Computed values

r²SCAN run on Cu5 Rh1 [Cmmm, #65], [100]–[001] shear strain: +3.6% finished: mean nearest-neighbour distance = 2.513 angstrom, shortest bond length from Rh to its first coordination sphere = 2.543 angstrom, largest Rh–ligand distance in the first coordination shell = 2.636 angstrom
r²SCAN run on Sr2Cu2GeSi [P4mm] finished: mass per unit volume = 5.057 g/cm³, mean nearest-neighbour distance = 2.696 angstrom, lattice parameter a = 4.330 angstrom, c-axis length = 7.061 angstrom, mean distance d_avg of the 4 nearest atoms from the Cu site = 2.501 angstrom
r²SCAN run on Co1 Fe3 Nb2 [R-3m, #166] (remark: doubtful) finished: formation enthalpy = -0.04 eV per atom
DD-r2SCANH run on Hf1 Mg1 O6 Sc1 Y1 [R3, #146], biaxially strained by -2.4% in the (0001) plane finished: theoretical band gap = 7.56 eV
r2SCANh run on KRb2Nb3O9 [P3m1] (remark: doubtful: it includes the strain energy of another functional's geometry) finished: mixing energy relative to KNbO3 and RbNbO3 in the R3m structure = 2.417 meV per atom
PET-OMat-S+D3(BJ) (machine-learned potential) run on H2 N1 Na1 [P-421m, #113] finished: volume = 9.5 Å³/atom; vs experimental value: H2 N1 Na1 (Fddd): volume = 11.79 Å³/atom (diffraction)
r²SCAN run on Sr2CoRuFe2Si4 [C222] finished: mass per unit volume = 5.393 g/cm³, mean nearest-neighbour distance = 2.455 angstrom, lattice parameter a = 5.741 angstrom, b = 10.45 angstrom, c-axis length = 5.739 angstrom, mean distance d_avg of the 4 nearest atoms from the Co site = 2.236 angstrom
BEEF-vdW run on Nb2 Ta1 W2 [I4/mmm, #139] finished: average DOS within approximately ±0.2 eV of the Fermi level = 0.901 states/eV per atom
SevenNet-0 (machine-learned potential) run on AuInTe2 [I-42d] finished: formation enthalpy = -0.28 eV per atom
PBEsol run on Mg1 Nb2 S6 [C2/m, #12] finished: lowest optical phonon frequency at Γ (imaginary shown as negative) = 63.83 1/cm
PBEsol run on Pb1 S2 Sn1 [P4/mmm, #123] (remark: without LO-TO splitting) finished: top zone-centre optical mode = 134 1/cm
MACE-MPA-0 (machine-learned potential) run on Co2GaAl [P4/mmm] finished: volume = 11.8 Å³/atom
HSE06 run on In2 La1 Mg6 [P4/mmm, #123], in the SrMg6In2 lattice finished: theoretical band gap = 0.00 eV
PET-OMAD-S (machine-learned potential) run on Rh1 Ti2 Zn1 [Fm-3m, #225] finished: volume = 14.8 Å³/atom
r²SCAN run on Ga2 Sb1 [P63/mmc, #194], +2.4% [0001] uniaxial strain finished: average Poisson strain = -0.537 %
HSEsol run on Na3 P1 S4 [Pmn21, #31] finished: theoretical band gap = 3.91 eV; vs experimental value: Na3 P1 S4 (P-421c): band gap = 4.05 eV (powder, UV-vis diffuse reflectance)